Calculated properties

When ZrSi₂O₆ (C2) (+1% strain applied along the [100] axis) is calculated with DFT (PBE), the longest center-to-vertex distance in the Si coordination polyhedron is 1.641 Å and the strain averaged over the two transverse directions is -0.338 %.
When Al₇PAs₆ (Imm2) ((001) plane strained biaxially by +0.5%) is calculated with DFT (PBE), the strain energy per atom is 0.353 meV per atom and the mean in-plane stress (negative in compression) is 0.540 GPa.
When Zn₂CdTe₃ (C222₁) ((100) plane strained biaxially by +0.75%) is calculated with HSE06@PBE, the calculated lowest direct bandgap is 1.703 eV.
We ran DFT (PBEsol) on AlGaAs₂ (Cm) and found that its hole effective mass (harmonic mean over directions) is 0.178 mₑ.
When Al₄As₃Sb (Amm2) is calculated with PET-OMat-S (machine-learned potential), the min. optical phonon freq. at Γ (imag. as negative) is 51.86 cm⁻¹.
When Al₈In₂P₅Sb₅ (Cm) (+3% strain applied along the [010] axis) is calculated with mBJ, the hole effective mass (harmonic mean over directions) is 0.402 mₑ.
When MnSrSbF (P4/nmm) ((001) plane strained biaxially by -0.75%) is calculated with DFT (PBEsol), the volume is 20.6 Å3/atom.
We ran DFT (LDA) on Co₈Nb₃Ta (R3m) and found that its electronic density of states near the Fermi level (within about 0.4 eV) is 1.489 states/eV per atom.
When Au₂LiKS₂ (Amm2) ((001) plane strained biaxially by +0.8%) is calculated with HSE06@PBE, the calculated lowest direct bandgap is 2.998 eV.
When Ga3B3N4P2 (P3m1) is calculated with rev-vdW-DF2, the volume is 12.0 Å3/atom.
We ran DFT (r2SCAN) on MnBaSb₂ (I4/mmm) (-1.5% strain applied along the [110] axis) and found that its net magnetization is 0.00 Bohr magnetons per atom.
When PtTiSi (Pnma) ((010) plane strained biaxially by -1%) is calculated with DFT (PBEsol) (remark: without LO-TO splitting), the ω_max(Γ) is 460 cm⁻¹.
We ran SevenNet-l3i5+D3(BJ) (machine-learned potential) on AlScO₃ (R3) (ordered R3 structure with 71% unlike-atom pairs) and found that its volume is 10.1 Å3/atom. Measurements on AlScO3 (Pnma) find a volume of 9.30 Å³/atom (293 K, diffraction).
When LuGa₃O₆ (Cm) is calculated with PBE+D3, the heat of formation is -2.27 eV/atom.
We ran DFT (LDA) on SnSi₃O₈ (C2) (uniaxially strained by +1% along [001], zero transverse strain) and found that its hole effective mass (harmonic mean over directions) is 3.323 mₑ, its strain energy per atom is -0.030 meV per atom and its tension-positive uniaxial stress is 0.370 GPa.
When Cd6S5Te (P3m1) is calculated with MACE-MPA-0 (machine-learned potential), the volume is 27.9 Å3/atom.
We ran DFT (r2SCAN) on a 2D sheet of VSSe (lattice parameters set to MoSSe values) and found that its ionization potential is 6.05 eV.
We ran DFT (PBEsol) on Ca₂Ge (P6₃/mmc) (under 8 GPa) and found that its electronic density of states near the Fermi level (within about 0.2 eV) is 0.079 states/eV per atom.
We ran PET-OMat-S (machine-learned potential) on KO₄Cl (F4̄3m) and found that its volume is 18.6 Å3/atom. In experiments on it, the volume is 17.37 Å³/atom (diffraction).
We ran DFT (PBE) on PtFe₂ (I4/mmm) and found that its calculated bandgap is 0.00 eV.
When PrOCl (P4/nmm) ((001) plane strained biaxially by -1.5%) is calculated with DFT (LDA), the lattice parameter a is 3.858 Å, the c is 6.793 Å, the density ρ is 6.318 g/cm³, the average nearest-neighbor distance ⟨dNN⟩ is 2.527 Å, the d_min(O–first shell) is 2.281 Å and the longest center-to-vertex distance in the O coordination polyhedron is 2.281 Å. Experimentally, unstrained PrOCl (PbFCl type, P4/nmm) has a = 4.04, c = 6.79 Å.
We ran DFT (LDA) on AuSn2 (Fm-3m) (on the lattice of AuGa2) and found that its average nearest-neighbor distance ⟨dNN⟩ is 2.610 Å and its average distance from the Sn site to its 4 nearest neighbors is 2.610 Å.
We ran DFT (PBEsol) on ZnMnS₂ (Cm) ((010) plane strained biaxially by +2%) and found that its maximum atom-resolved spin moment is 4.029 Bohr magnetons, its strain energy per atom is 5.378 meV per atom and its mean in-plane stress (negative in compression) is 2.292 GPa.
When V3WC4 (Pm-3m) is calculated with DFT (PBEsol), the lattice parameter a is 4.188 Å, the density ρ is 8.699 g/cm³ and the average nearest-neighbor distance ⟨dNN⟩ is 2.094 Å.
We ran DFT (PBE) on a 2D sheet of InSbSeTe₂ (lattice parameters set to BiSbSeTe₂ values) (remark: doubtful) and found that its E_vac − E_CBM is 4.48 eV.
When Ga₄ZnCdO₈ (F4̄3m) is calculated with DFT (PBEsol), the incompressibility is 178 GPa.
We ran DFT (PBE) on ReMoTe₄ (P6̄m2) (under 1 GPa) (remark: doubtful) and found that its net magnetization is 0.10 Bohr magnetons per atom.
When Sn₃GeS₈ (P2/m) is calculated with PBE0@PBE, the calculated bandgap is 2.35 eV.
When TiVSi₂ (Cmmm) is calculated with vdW-DF-cx, the volume is 13.6 Å3/atom.
When TaN (P6̄m2) (lattice parameters set to MoN values) is calculated with PW91+SOC, the electronic density of states near the Fermi level (within about 0.2 eV) is 0.025 states/eV per atom.
When BeSc2P2S (P-6m2) is calculated with DFT (r2SCAN), the heat of formation is -1.13 eV/atom.
We ran DFT (PBE) on a 2D sheet of HfSeTe and found that its work function Φ is 4.70 eV.